compound, space group, experiment, functional, calculated lowest direct bandgap [eV]
rubidium iodate, "R3m, no. 160", optical gap 4.0 eV (at an unstated temperature), evGW0@r2SCAN, 5.106